DFT results

| Compound | Symmetry | System | experimental value | Theory | Remark | Result |
|---|---|---|---|---|---|---|
| Ga2O5Pb | Cmcm | - | - | r2SCAN meta-GGA | - | hydrogenic donor binding energy 7.9 meV; effective Bohr radius of a hydrogenic donor 42.0 angstrom; ε_static (point-charge screening) 23.0 |
| MgNY3 | Pm-3m | (310) facet | - | r2SCAN meta-GGA | - | surface energy 1.27 J/m2 |
| rocksalt europous oxide | - | - | ordered moment = 6.9 μB (rock salt, for Eu), saturation magnetisation = 2.413 T (0 K) | HSE06 hybrid DFT | - | highest magnetic moment on any atom 6.78 Bohr magnetons; magnetization 2.43 T; energy change from FM to the most stable non-FM ordering 22 meV per magnetic atom |
| ScRh2Sn2 | Pmmn | - | - | r²SCAN, from the Fermi surface | - | mean free-carrier plasma frequency ω_pl 3.80 eV |
| Co3GaTc2 | Cmmm | - | - | r2SCAN meta-GGA | - | minimum site-exchange energy of two unlike atoms 0.18 eV |
| Ga3La2Rh4 | Cmce | neutral lanthanum vacancy defect, under lanthanum-rich conditions | - | r2SCAN meta-GGA | - | formation energy 3.91 eV |
| Ag2Ba3S4 | C2/m | - | - | r²SCAN+rVV10 | - | ΔE_f -1.67 eV/atom |
| Mg(ClO3)2·2H2O | P2_1/c | - | - | a hybrid's calculation of manganese's light (HSE06 ΔSCF on r²SCAN+U's structure, scaled to measurement) | - | photon energy of Mn(II) emission 1.709 eV |
| AgAl2Tb | Cmcm | - | - | r2SCAN meta-GGA | 4f moments left out | net magnetization 0.00 μB/atom |
| PoSr2Te | P4/nmm | - | - | r2SCAN meta-GGA | - | net magnetization 0.00 μB/atom |
| Sr5Tl3 | I4/mcm | (001) facet | - | r²SCAN+rVV10 | - | surface energy 0.53 J/m2 |
| La2O4Sr | Pnma | - | - | r2SCAN meta-GGA | - | net magnetization 0.00 μB/atom |
| PmAg3Te3 | R-3 | - | - | HSE06 hybrid DFT | 4f levels left out | calculated smallest direct band-gap energy E_g,dir 1.79 eV; calculated band gap in the presence of spin-orbit coupling 1.44 eV |
| Hg2SiTe4 | I-4 | - | - | r²SCAN+rVV10 | - | volume 32.0 Å3/atom |
| Mo2Ti2V | R-3m | - | - | r2SCAN meta-GGA | - | ΔE_f -0.07 eV/atom |
| Sr3Al2O6 | R-3 | - | - | an estimate of Ce³⁺'s light (r²SCAN+U ΔSCF and a learned potential's force constants) | - | Ce(III) luminescence Stokes shift (est.) 0.38 eV; estimated bandwidth of each component of the Ce³⁺ emission doublet at 300 K 245 meV |